{"compound": "platinum manganese", "space_group": "No. 38", "method": "DFT (PBEsol)", "remark": "not the ground state", "density of states within about 0.2 eV of the Fermi level [states/eV per atom]": 1.022, "spin polarisation near the Fermi level [%]": 26.61, "largest spin moment on one atom [μB]": 3.636, "lab value": "MnPt (ordered): ordered moment 4.3 μB (for Mn, neutron diffraction)"}
{"compound": "Ca2TaO4", "space_group": "I4/mmm", "method": "MACE-MPA-0 (machine-learned potential)", "formation energy [eV per atom]": -2.95}
{"compound": "RhV", "space_group": "No. 65", "method": "WC", "density of states within about 0.2 eV of the Fermi level [states/eV per atom]": 0.782, "mean Fermi velocity [10⁵ m/s]": 2.678}
{"compound": "AgCuMgI4", "space_group": "No. 39", "method": "DFT (PBEsol)", "volume [Å³ per atom]": 33.5}
{"compound": "Cu5Ru", "space_group": "No. 123", "method": "DFT (PBEsol)", "elastic constant C33 [GPa]": 226.2, "elastic constant C44 [GPa]": 103.3, "Poisson's ratio (Hill average)": 0.349, "longitudinal speed of sound in a polycrystal [km/s]": 5.302, "transverse speed of sound in a polycrystal [km/s]": 2.555, "elastic Debye temperature [K]": 376.3}
{"compound": "tetragonal yttrium orthoniobate", "space_group": "No. 88", "method": "GW (G0W0@r2SCAN)", "calculated smallest direct gap [eV]": 6.018, "lab value": "YNbO4 (monoclinic fergusonite, C2/c): band gap 4.55 eV (powder, UV-vis diffuse reflectance)"}
{"compound": "Zr3Ba4O10", "space_group": "No. 139", "system": "under 12 GPa pressure", "method": "hybrid DFT (HSE06)", "calculated band gap [eV]": 4.85}
{"compound": "Ni4MgSb2", "space_group": "No. 166", "method": "hybrid DFT (HSE06)", "remark": "doubtful: it relaxed to a cell whose proportions differ from the given one's by over 8%", "formation energy [eV per atom]": -0.15}
{"compound": "Mn2WGe", "space_group": "No. 123", "method": "DFT (r2SCAN)", "calculated band gap [eV]": 0.00}
{"compound": "HfGeSn2Se8", "space_group": "No. 2", "method": "rVV10", "formation energy [eV per atom]": -0.43}
{"compound": "Ru2Sb3", "space_group": "No. 167", "method": "DFT (r2SCAN)", "density of states within about 0.2 eV of the Fermi level [states/eV per atom]": 0.627}
{"compound": "Ni4SnSb", "space_group": "P4mm", "system": "+1.5% shear strain between [001] and [110]", "method": "hybrid DFT (HSE06)", "calculated band gap [eV]": 0.00}
{"compound": "Ag2Al2STe3", "space_group": "P1", "method": "SevenNet-0 (machine-learned potential)", "volume [Å³ per atom]": 28.9}
{"compound": "CoNiPd2", "space_group": "P-6m2", "method": "DFT (r2SCAN)", "density of states within about 0.2 eV of the Fermi level [states/eV per atom]": 1.016, "spin polarisation near the Fermi level [%]": -74.19, "largest spin moment on one atom [μB]": 2.108}
{"compound": "T-phase bismuth iron oxide", "method": "rev-vdW-DF2", "formation energy [eV per atom]": -1.38}
{"compound": "Ge2N2O", "space_group": "No. 36", "system": "uniaxial [010] strain of -1%", "method": "DFT (PBEsol)", "lowest optical phonon at the zone centre (negative if imaginary) [cm⁻¹]": 136.5, "mean electronic relative permittivity": 4.114, "long-wavelength refractive index (mean over directions)": 2.028, "lab value": "Ge2N2O (phase not stated): refractive index 1.8 (film, GeO2 layer nitrided by long ammonia anneal)"}